Calculations on In4GaAlP6 (Pm) with GGA-PBE yield an average distance from Ga to its 4 nearest neighbors of 2.429 angstrom and an average distance from In to its 4 nearest neighbors of 2.562 angstrom.
Calculations on the neutral nitrogen vacancy (site 6 of 8) in ordered Ge1.5Si1.5N4 (Pm, #6) (28-atom cell) with PBEsol+D3(BJ) (remark: doubtful) yield a net spin magnetisation per cell of 0.130 Bohr magnetons and a maximum atom-resolved spin moment of 0.019 Bohr magnetons.
Calculations on a (110)-oriented film of NaI (sodium iodide) (about 11 Å thick, with Li for the outermost Na) with HSE06@PBE yield an electron affinity of 2.45 eV.
Calculations on a neutral Te vacancy (site 4 of 4) in a sheet of BiSbSeTe2 (20-atom cell) with r²SCAN (remark: doubtful) yield an electron affinity of 4.43 eV.
With GGA-PBEsol, we obtain for iron substituting for iridium in SmScIr4 (F-43m, #216) (25% Fe) (remark: doubtful: the average over energy may be far from the value at the Fermi level itself, and can even change the other way) a density of states N(E) averaged over approximately E_F ± 0.4 eV of 1.758 states/eV per atom and a spin polarization P close to the Fermi level of 52.02 %.
As measured, NaNbO3 (orthorhombic perovskite, Pbcm) has a formation enthalpy of -1299 kJ/mol (powder, 298 K, oxide melt solution calorimetry with thermochemical cycle). With GGA-PBE, we obtain for rhombohedral sodium niobium oxide (R3c, #161) (remark: doubtful: it includes the strain energy of another functional's geometry) a formation energy per atom of -2.49 eV/atom.
Calculations on AlB2P2Sb(11-20) (P3m1, #156) (7.2 Å film) with rSCAN (remark: doubtful: it includes the strain energy of another functional's geometry) yield a surface energy σ of 0.88 J m⁻².
Calculations on a two-dimensional (2D) nanosheet of WSTe (R3m, #160) (2 layers) with PBE+D3(BJ) (remark: doubtful) yield an ionization energy of 5.70 eV.